DFT results

Formula & Symmetry & System & Functional & Remark & Result & expt. \\
\hline
monoclinic Ga$_{5}$P$_{4}$As & #8 & - & WC & doubtful: it includes the strain energy of another functional's geometry & formation energy -0.4 eV per atom & - \\
Sb3In2 & P-3m1 & (10-11) surface, 10.7 Å film & AM05 & doubtful: it includes the strain energy of another functional's geometry & surface energy 0.3 J/m² & - \\
rhombohedral indium gallium zinc oxide & #160 & neutral Ga on the Zn site ($\mathrm{Ga_{Zn}}$), periodic cell with 28 atoms & DFT-PBEsol & - & mean outward shift of the defect site's first shell of neighbours -0.095 Å; largest shift of a host atom 0.098 Å & - \\
wurtzite mercury(II) sulfide & - & (11$\bar{2}$0) slab, 4.2 Å thick film & DFT-PBE & doubtful: it includes the strain energy of another functional's geometry & surface energy 0.1 J/m² & - \\
monoclinic YNbSe$_{4}$ & #10 & ultrathin sheet, number of layers: 1 & optB88-vdW & - & density of states within about 0.2 eV of the Fermi level 0.158 states/eV per atom & - \\
orthorhombic germanium(II) sulfide & - & ultrathin sheet, 3-layer stack & HSE06@PBE & - & ionization energy 5.3 eV & GeS (orthorhombic (GeS-type, Pnma)): ionisation energy 5.7 eV (photoemission) \\
tetragonal BaNi$_{2}$PAs & #107 & - & PET-OMat-S (machine-learned potential) & - & volume 19 Å³ per atom & - \\
trigonal Al$_{3}$PAs$_{2}$ & #156 & - & PET-OMat-S (machine-learned potential) & - & shear modulus (Hill average) 41.65 GPa; Young's modulus (Hill average) 104.7 GPa; elastic constant C11 134.6 GPa; elastic constant C12 44.45 GPa; elastic constant C13 35.79 GPa; elastic constant C33 144.7 GPa & - \\
tetragonal TiNbO$_{4}$ & #119 & (100) slab, 7.8 Å thick film & DFT-PBE & - & work function 3.8 eV & - \\
ZrTiSi2 & Pmn21 & Ge substituting for Si (next to 2 Si, 4 Ti and 3 Zr), 1 in 16 & DFT-PBEsol & - & substitution energy 0.3 eV & - \\
monoclinic SnGeSe$_{4}$ & #12 & ultrathin sheet, 2-layer stack & DFT (LDA) & doubtful: the gap is so narrow that the bands may be crossed or inverted & theoretical band gap 0.1 eV & - \\
rhombohedral Cd$_{2}$Zn$_{3}$S$_{3}$Se$_{2}$ & #160 & (11$\bar{2}$0) slab, 3.9 Å thick film & DFT (LDA) & - & electron affinity 3.8 eV & - \\
tetragonal PbSnTe$_{2}$ & #123 & (110) slab, 9.5 Å thick film & hybrid DFT (HSE06) & - & ionization energy 4.4 eV & - \\
trigonal SnSiO$_{4}$ & #150 & - & DFT (r2SCAN) & - & hole mass (harmonic mean over directions) 1.547 m_e & - \\
orthorhombic TaWMo$_{2}$Si$_{8}$ & #47 & neutral Si-site vacancy ($\mathrm{V_{Si}}$) (next to 4 Mo, 5 Si and 1 Ta), periodic cell with 24 atoms & DFT (r2SCAN) & - & density of states within about 0.4 eV of the Fermi level 0.318 states/eV per atom & - \\
trigonal Si$_{2}$CGe & #156 & (11$\bar{2}$0) slab, 3.4 Å thick film & DFT-PBEsol & - & mean distance to the nearest neighbour 1.990 Å; distance between the film's outermost nuclei 2.891 Å; shortest distance between two atoms 1.760 Å & - \\